BeO in Pm-3n, neutral O interstitial, 48-atom cell by DFT-PBEsol => calculated largest energy gap near the Fermi level 5.065 eV, calculated energy gap between occupied and unoccupied states 5.065 eV [expt.: undoped BeO (wurtzite, P63mc): band gap 10.6 eV]
MgZn4S3Te2 in Cm, monoclinic by GW (G₀W₀@r²SCAN) => calculated largest energy gap near the Fermi level 1.678 eV, calculated energy gap between occupied and unoccupied states 1.678 eV
Cs2InCl5 in P4/mmm, tetragonal, tellurium substitutional on chlorine (6-fold site), 1 out of 20 by hybrid DFT (HSE06) (remark: doubtful) => calculated largest energy gap near the Fermi level 1.614 eV
Cd3S2Se in Immm, orthorhombic, neutral hydrogen in an interstitial position, supercell of 30 atoms by r²SCAN+D3(BJ) => calculated largest energy gap near the Fermi level 0.309 eV, calculated energy gap between occupied and unoccupied states 0.000 eV
Sc4CdZnO8 in F-43m, neutral O vacancy (next to 1 Cd and 3 Sc), 28-atom cell by N12-SX => calculated largest energy gap near the Fermi level 2.869 eV, calculated energy gap between occupied and unoccupied states 2.869 eV
In3GaAl4N8 in P-4, neutral N vacancy (next to 2 Al, 1 Ga and 1 In), 32-atom cell by DFT (r2SCAN) => calculated largest energy gap near the Fermi level 2.060 eV, calculated energy gap between occupied and unoccupied states 0.000 eV
Pb5CdSe3Te3 in Pmm2, orthorhombic by optPBE-vdW => calculated largest energy gap near the Fermi level 0.478 eV, calculated energy gap between occupied and unoccupied states 0.478 eV
In5GaP5As in Pmm2, neutral P vacancy (site 4 of 5), 24-atom cell by DD-RSH-CAM (remark: doubtful: the run may have ended in a false, metastable or unconverged electronic or spin state) => calculated largest energy gap near the Fermi level 0.473 eV, total spin magnetic moment of the cell 0.250 μB, maximum local spin moment 0.040 μB
SrPb3S4 in Cmmm, orthorhombic, neutral lead-site vacancy (site 1 of 2), supercell of 32 atoms by hybrid DFT (HSE06) => calculated largest energy gap near the Fermi level 1.163 eV, calculated energy gap between occupied and unoccupied states 0.000 eV
TlNiGaF6 in P312, trigonal, neutral oxygen in an interstitial position, supercell of 27 atoms by DD-r²SCANH => calculated largest energy gap near the Fermi level 8.112 eV, calculated energy gap between occupied and unoccupied states 8.112 eV, total spin magnetic moment of the cell 6 μB, maximum local spin moment 1.851 μB
ReI3 in P21/m, monoclinic by hybrid DFT (HSE06) => calculated largest energy gap near the Fermi level 1.335 eV, calculated energy gap between occupied and unoccupied states 1.335 eV
In8PAs7 in Cm, monoclinic by r²SCANh => calculated largest energy gap near the Fermi level 0.715 eV, calculated energy gap between occupied and unoccupied states 0.715 eV
Mg3V2O8 in Cmce, orthorhombic, sodium substitutional on vanadium, 1 out of 4 by PBEsol+U+SOC => calculated largest energy gap near the Fermi level 2.118 eV, calculated energy gap between occupied and unoccupied states 0.026 eV [expt.: undoped Mg3V2O8 (Cmce): optical gap 3.85 eV (fundamental absorption boundary, optical absorption)]
Cs2K2OsO4 in C2/m by DFT (r2SCAN) => calculated largest energy gap near the Fermi level 1.312 eV, calculated energy gap between occupied and unoccupied states 0.798 eV
ZnBi2MnO6 in R3, rhombohedral, aluminum substitutional on zinc, 1 out of 4 by hybrid DFT (HSE06) => calculated largest energy gap near the Fermi level 2.301 eV, calculated energy gap between occupied and unoccupied states 2.301 eV, total spin magnetic moment of the cell 13 μB, maximum local spin moment 3.453 μB
ilmenite CdSnO3 in R-3, Ag substituting for Sn, 25% Ag by optB86b-vdW (remark: doubtful) => calculated largest energy gap near the Fermi level 0.405 eV [expt.: undoped CdSnO3 (ilmenite, R-3): band gap 3.07 eV]
TlGaO2 in C2/m, monoclinic, germanium substitutional on gallium, 1 out of 6 by DFT (r2SCAN) => calculated largest energy gap near the Fermi level 1.375 eV, calculated energy gap between occupied and unoccupied states 0.000 eV
4H-SiC, titanium substitutional on silicon (site 1 of 2), 25% Ti doping by mBJ => calculated largest energy gap near the Fermi level 1.480 eV, calculated energy gap between occupied and unoccupied states 1.480 eV [expt.: undoped SiC (4H, P63mc): band gap 3.26 eV (below 5 K)]
CdAl2Te4 in P-42m, tetragonal by HSE12s => calculated largest energy gap near the Fermi level 2.230 eV, calculated energy gap between occupied and unoccupied states 2.230 eV
HfZr3S8, sheet by hybrid DFT (HSE06) => calculated largest energy gap near the Fermi level 2.013 eV, calculated energy gap between occupied and unoccupied states 2.013 eV
eulytine (Bi4Si3O12), selenium substitutional on silicon, 1 out of 6 by hybrid DFT (HSE06) => calculated largest energy gap near the Fermi level 3.986 eV, calculated energy gap between occupied and unoccupied states 3.986 eV [expt.: undoped Bi4Si3O12 (I-43d): optical gap 4.35 eV (single crystal, transmission cut-off wavelength)]
tetragonal ZrO2, lead substitutional on zirconium, 1 out of 8 by GW (G₀W₀@r²SCAN) => calculated largest energy gap near the Fermi level 4.014 eV, calculated energy gap between occupied and unoccupied states 4.014 eV [expt.: undoped ZrO2 (tetragonal, P42/nmc): band gap 5.8 eV]
MgZn3O4 in Cc, monoclinic by LC-ωPBE => calculated largest energy gap near the Fermi level 8.423 eV, calculated energy gap between occupied and unoccupied states 8.423 eV [expt.: Mg0.25Zn0.75O (alloy, wurtzite, P63mc): band gap 3.8 eV (film, 300 K, optical absorption)]
BaCaZnSe3 in Cmcm, orthorhombic, lanthanum substitutional on barium, 1 out of 6 by hybrid DFT (HSE06) => calculated largest energy gap near the Fermi level 2.337 eV, calculated energy gap between occupied and unoccupied states 0.000 eV